{"compound": "LiPtF6", "space_group": "R-3", "method": "LDA", "average volume per atom [Å^3/atom]": 10.9}
{"compound": "AlInMnNi", "space_group": "P4/mmm", "system": "+2% biaxial strain in the (001) plane", "method": "MACE-MPA-0 (machine-learned potential)", "average volume per atom [Å^3/atom]": 14.8}
{"compound": "PdAuAg6In4", "space_group": "Cm", "method": "PBEsol", "average volume per atom [Å^3/atom]": 18.0}
{"compound": "Cu2CoNi", "space_group": "Fm-3m", "system": "under 6 GPa", "method": "LDA", "average volume per atom [Å^3/atom]": 10.3}
{"compound": "SnZnO2", "space_group": "P4mm", "method": "PBE+D3(BJ)", "average volume per atom [Å^3/atom]": 16.8}
{"compound": "CoAu2CuSn4", "space_group": "P2/m", "system": "uniaxially strained by -0.75% along [001]", "method": "r2SCAN", "average volume per atom [Å^3/atom]": 19.8}
{"compound": "CdSnO2", "space_group": "P4mm", "method": "rVV10", "average volume per atom [Å^3/atom]": 18.2}
{"compound": "CuInAl", "space_group": "Amm2", "system": "uniaxially strained by +1.5% along [100]", "method": "CHGNet 0.3.0 (machine-learned potential)", "remark": "doubtful: it relaxed to a cell whose proportions differ from the given one's by over 8%", "average volume per atom [Å^3/atom]": 17.6}
{"compound": "ditantalum pentoxide (Ta2O5)", "space_group": "Cmmm", "method": "PW91", "average volume per atom [Å^3/atom]": 14.0, "experiment": "Ta2O5 (Pmmm): volume 12.73 Å³/atom (diffraction)"}
{"compound": "HfSn3O8", "space_group": "P-42m", "method": "r2SCAN", "average volume per atom [Å^3/atom]": 11.3}
{"compound": "SrPbZr2O6", "space_group": "Amm2", "method": "MACE-MPA-0+D3(BJ) (machine-learned potential)", "average volume per atom [Å^3/atom]": 14.5}
{"compound": "rhombohedral BaTiO3", "space_group": "R3m", "system": "+2% uniaxial strain along [0001]", "method": "MACE-MPA-0 (machine-learned potential)", "average volume per atom [Å^3/atom]": 13.7, "experiment": "unstrained BaTiO3 (R3m): volume 12.85 Å³/atom (diffraction)"}